DFT results

At the DFT (LDA) level, NiCuAl2 in P4/mmm (+2% biaxial strain in the (001) plane, other dimensions held) shows a density of states within about 0.2 eV of the Fermi energy of 0.237 states/eV per atom, a Fermi velocity averaged over the Fermi surface of 9.132 10⁵ m/s, an energy relative to the unstrained structure of 9.879 meV atom⁻¹ and an average in-plane normal stress (+ tensile, − compressive) of 6.509 GPa. At the DFT-PBEsol level, zinc-blende CdTe (+3% shear strain between [001] and [110]) shows an energy relative to the unstrained structure of 1.906 meV atom⁻¹ and a τ_shear of 0.595 GPa. At the SevenNet-l3i5 (machine-learned potential) level, Ag8Zr in No. 139 shows an incompressibility of 91 GPa. According to PET-MAD-S 1.6 (machine-learned potential), Mg3Hg2S5 in I-4m2 has a VRH shear modulus G of 17.71 GPa, a Young's modulus (Voigt–Reuss–Hill average) of 48.11 GPa, a C11 of 85.24 GPa, a C12 of 34.49 GPa, a C13 of 50.58 GPa and a C33 of 68.22 GPa. According to optB88-vdW, Ta3WTi2C6 in No. 164 (-0.5% uniaxial strain along [11-20]) has a density of states within about 0.4 eV of the Fermi energy of 0.332 states/eV per atom. According to DFT (LDA), MgHfZn in No. 129 has a density of states within about 0.2 eV of the Fermi energy of 0.561 states/eV per atom. At the r2SCAN+D3(BJ) level, C26H16 in P-1 (at 2 GPa) shows a minimum optical phonon frequency ω_min at the Γ point (imaginary modes negative) of 61.35 cm⁻¹. According to DFT-r2SCAN, Mn2PtIn3 in No. 123 (on the lattice of Mn2NiIn3) has a density of states within about 0.2 eV of the Fermi energy of 0.463 states/eV per atom, a spin polarisation of the electronic states near the Fermi level of -37.69 % and a largest local magnetic moment (spin contribution) of 3.612 μ_B. At the DFT-PBEsol level, RhPdAs in No. 129 shows a minimum optical phonon frequency ω_min at the Γ point (imaginary modes negative) of 61.61 cm⁻¹. According to AM05, RuCoSi4 in No. 166 has a density of states within about 0.4 eV of the Fermi energy of 0.404 states/eV per atom. At the MACE-MPA-0 (machine-learned potential) level, MgZn3Hg2S6 in No. 1 shows an incompressibility of 61 GPa. According to optB88-vdW, WC-type TaN has a density of states within about 0.2 eV of the Fermi energy of 0.033 states/eV per atom. At the DFT-PBEsol level, NbS3-I (+0.8% biaxial strain in the (001) plane) shows a calculated smallest direct gap of 0.606 eV. In the lab, unstrained NbS3 (type II, P21/m) shows a band gap of 0.38 eV (Peierls gap 2Δ of the charge-density-wave state). At the DFT-r2SCAN level, ScTaO4 in P21 (+4.5% shear strain between [100] and [010]) shows a nearest-neighbor distance averaged over all atoms of 2.012 Å, a min. O–1NN distance of 1.924 Å and a first-shell O bond distance (max.) of 2.344 Å. At the r2SCAN+SOC level, ThCuPO in No. 129 shows a density of states within about 0.2 eV of the Fermi energy of 0.034 states/eV per atom. According to MACE-MPA-0 (machine-learned potential), KPdF6 in R-3m (-2.4% uniaxial strain along [1-100]) has a V/N of 17.5 Å³ per atom. At the PBEsol+DMFT level, MnOsSi2 in P21 (at 6 GPa) shows a calculated band gap Eg of 0.00 eV. At the GFN1-xTB (tight binding) level, 4H-Ge in No. 194 shows a V/N of 24.4 Å³ per atom. Measurements on Ge (Fd-3m) find a volume of 22.64 Å³/atom (298 K, diffraction). According to DD-PBE0, SnTeS4 in No. 10 has a calculated band gap Eg of 1.14 eV. At the DFT-r2SCAN level, Li2CN2 in I4/mmm (+0.5% biaxial strain in the (001) plane) shows a calculated smallest direct gap of 4.058 eV. According to RPA@r2SCAN, CaB6 in Pm-3m has an E_f of -0.43 eV atom⁻¹. Measurements on it find a formation enthalpy of -28.6 kcal/mol, or -0.177 eV/atom (298 K). According to vdW-DF-cx, Sr2Bi2O7 in No. 12 (remark: doubtful) has a directionally averaged hole effective mass (harmonic mean) of 2.311 mₑ. According to DFT-HSE06, Au7Al in No. 225 has an incompressibility of 147 GPa. According to HSE06+D3(BJ), CuScTe2 in No. 6 (on the lattice of CuAlTe2) has a calculated smallest direct gap of 2.147 eV. At the DFT-HSE06 level, SnSe in R-3m shows a calculated smallest direct gap of 0.241 eV. Experimentally, SnSe (orthorhombic layered Pmcn, Pnma) has a smallest direct gap of 1.05 eV (300 K, polarised white-light reflection/transmission). At the DFT-r2SCAN level, wolframite-type NiMoO4 (-0.8% uniaxial strain along [010]) shows a V/N of 10.5 Å³ per atom. According to v2-sregTM, WNi3 in No. 194 has a calculated band gap Eg of 0.00 eV. At the DFT-HSE06 level, L12 TiPd3 (+2.4% biaxial strain in the (111) plane, other dimensions held) shows a minimum optical phonon frequency ω_min at the Γ point (imaginary modes negative) of 84.62 cm⁻¹. At the rVV10 level, C10H9BrClNO2 in P21 shows a V/N of 10.5 Å³ per atom. As measured, it has a volume of 10.69 Å³/atom (110 K, diffraction). According to rVV10, C18H12N4 in No. 2 (+3% biaxial strain in the (001) plane, other dimensions held) has a conduction-band effective mass of 1.34 mₑ. At the DSH level, SnSiO4 in No. 216 shows a calculated band gap Eg of 8.49 eV. At the vdW-DF3-opt2 level, C12H18Cd2Cl4N6S2 in No. 2 (remark: doubtful: it includes the strain energy of another functional's geometry) shows an E_f of -0.25 eV atom⁻¹.